Computed values

Within PBEsol, with the gap widened to HSE06's, BeCd2HgTe4 (space group #121) is found to have an electronic part of the relative permittivity after widening the bandgap to that of HSE06 of 8.3 and a static relative permittivity εr with the bandgap opened to match HSE06 of 12.4.
Within r2SCAN+rVV10, KSbO2 (space group Pbcm) is found to have a ΔHf of -1.7 eV atom⁻¹.
AgCsSe (space group #194) was studied in DFT-HSE06, where its calculated E_gap equals 1.3 eV.
Within DD-r2SCANH with spin-orbit coupling, SiO4Se (space group #62) is found to have a minimum direct energy gap less the fundamental gap with the dielectric-dependent hybrid DD-r²SCANH of 0.04 eV.
Within DFT-r2SCAN, a (100)-oriented BeSiP2 surface (space group #115) (remark: may be polar) is found to have a surface energy σ of 1.4 J/m².
Within DFT-r2SCAN, NaLiBeF4 (space group I-4) is found to have a bulk modulus B0 of 32 GPa.
Ir4Li5F (space group #10) was studied in r2SCAN+rVV10, where its bulk modulus B0 equals 124 GPa.
Within DFT-r2SCAN, CaB2C14 (space group Imm2) is found to have a crystal density of 1.98 g/cm³, a formation energy with respect to competing phases of 57 meV/atom and an E_coh per atom of 7.20 eV atom⁻¹.
CeMg2Si2-type Pd2BaAs2 was studied in DFT-r2SCAN, where its net magnetization equals 0.0 Bohr magnetons per atom.
a (11-20)-oriented PbSiF6 surface (space group #166) was studied in r2SCAN+rVV10, where its E_vac − E_VBM equals 9.5 eV.
Within r2SCAN+rVV10, a (010)-oriented MoI3 surface (space group #59) is found to have a surface energy σ of 0.1 J/m².
The (100) surface of Sc2BiTe (space group Pbcm) was studied in r2SCAN+rVV10, where its work function φ equals 3.5 eV.
rock-salt InN was studied in DFT-HSE06, where its V/N equals 12 Å³ per atom. As measured, InN (P63mc) has a volume of 15.39 Å³/atom (diffraction).
Cd3Li2SiTe6 (space group #1) was studied in DFT-r2SCAN, where its V/N equals 31 Å³ per atom.
Within r2SCAN+rVV10, In5S5Br (space group #31) is found to have a crystal density of 5.08 g/cm³, a formation energy with respect to competing phases of -1 meV/atom and an E_coh per atom of 3.49 eV atom⁻¹.
β-NaFeO2-type ZnGeN2 (temperature: 300) was studied in Boltzmann equation in the hybrid HSE06, where its HSE06 lattice thermal conductivity κ_lat at 300 K, averaged over x, y and z equals 64.8 W/m-K, its smallest eigenvalue of κ_lat (HSE06, phonon BTE, T = 300 K) equals 62.67 W/m-K, its anisotropy factor κ_lat(max)/κ_lat(min) at T = 300 K from the BTE with the HSE06 hybrid functional equals 1.09, its mean frequency-normalised phonon linewidth at 300 K from HSE06 Boltzmann transport equals 0.71 % and its off-diagonal share of the lattice thermal conductivity at 300 K in an HSE06 BTE calculation equals 0.34 %.
ZnO (space group P63mc) (temperature: 300, grain: 20) was studied in Boltzmann equation in PET-OMat, on a structure that the potential relaxed and DFT didn't, where its mean lattice thermal conductivity κL at 300 K (BTE, machine learning potential) equals 44.37 W/m-K, its phonon thermal conductivity in the direction of highest conductivity at 300 K from Boltzmann transport calculations with an ML potential equals 45.62 W/m-K, its lattice thermal conductivity along the least conductive direction at 300 K (BTE, machine-learned potential) equals 41.87 W/m-K, its MLIP-based Boltzmann-transport lattice thermal conductivity anisotropy (highest/lowest direction) at 300 K equals 1.09, its direction-averaged LTC in the isotopically pure limit at 300 K (MLP-based phonon BTE) equals 48.37 W/m-K and its avg. phonon linewidth/frequency (300 K, BTE, ML potential) equals 1.00 %. As measured, ZnO (hexagonal, P63mc) has a thermal conductivity of 54 W/(m K) (300 K, mean over crystal axes).
Within DFT-r2SCAN, zircon-type ScVO4 (space group I41/amd) is found to have a net magnetization of 0.0 Bohr magnetons per atom.
Within DFT-PBEsol, perovskite NiLiH3 is found to have a ΔHf of -0.3 eV atom⁻¹.
Within r2SCAN+rVV10, SnBNSe (space group #4) is found to have a ΔHf of -0.9 eV atom⁻¹.
C1b NiMnSb was studied in DFT-r2SCAN, where its net magnetization equals 1.4 Bohr magnetons per atom. Experiment gives it a saturation moment per atom of 1.28 μB (C1b).
Within DFT-HSE06, SnGaAg4CsAs4Se12 (space group #82) is found to have a calculated E_gap of 1.6 eV.
SnHg3Te2F6 (space group #164) was studied in HSE06+D3, where its net magnetization equals 0.0 Bohr magnetons per atom.
Within revTPSS, ZrRuRhGa (space group F-43m) is found to have a crystal density of 9.98 g/cm³ and a density of states at the Fermi level of 0.07 per eV per atom.